Calculated properties

Calculations on Al1 B1 N2 (space group P-6m2) with GW (G0W0@HSE06) yield a calculated Eg of 4.67 eV.
Calculations on Co2 Cr1 (space group Cm) with PBEsol yield a density of states N(E) averaged over approximately EF ± 0.2 eV of 1.311 states/eV per atom, a spin polarization ratio near the Fermi energy of 3.67 % and a largest single-site spin moment (m_max) of 0.472 Bohr magnetons.
Calculations on ordered SnS₀.₇₅Te₀.₂₅ (space group Amm2) (biaxial ε∥ = -0.8%, (100) plane) with optB88-vdW yield a volume per atom of 27.0 Å3/atom.
Calculations on C4 Sn1 Ta2 Ti1 (space group R3m) with PET-OMAD-S (machine-learned potential) yield a GH of 133.4 GPa, an E_VRH of 338.4 GPa, an elastic stiffness constant C11 of 453.5 GPa, an elastic stiffness constant C12 of 148.9 GPa, an elastic stiffness constant C13 of 139.6 GPa and an elastic stiffness constant C33 of 427.7 GPa.
Calculations on HfZr2SSe5 (space group P3m1) with TASK yield a me* of 0.60 m_0.
Calculations on Be5 Cd2 S7 (space group R3m) with PET-OMat-S (machine-learned potential) yield a volume per atom of 17.4 Å3/atom.
With PET-OMat-S (machine-learned potential), we obtain for Br2 H1 Tl1 (space group I4/mcm) (under +1.5% shear between [110] and [001]) a strain energy of 0.100 meV per atom and a shear stress of 0.072 GPa.
With optB88-vdW, we obtain for Se6 Sn1 Ta1 Ti1 (space group P3m1) (remark: doubtful: it includes the strain energy of another functional's geometry) a ΔEf of -0.72 eV atom⁻¹.
Calculations on As1 Cs2 P1 Si1 (space group Ima2) with PET-OMAD-S (machine-learned potential) yield a ΔEf of -0.51 eV atom⁻¹.
Calculations on Al5 Hf2 Ir1 (space group C2/m) with HSE06 yield an elastic-constant Debye temperature TD of 357.4 K.
Calculations on Au1 Ta5 (space group C2/m) with r2SCAN yield an average nearest-neighbor distance at the 14-coordinate Ta site of 3.042 Å.
In the lab, unstrained SrNb2O6 (P21/c) shows a volume of 13.18 Å³/atom (diffraction). Calculations on SrNb2O6 (space group P-31m) (-1.6% biaxial strain in the (0001) plane) with r2SCAN yield a volume per atom of 14.2 Å3/atom.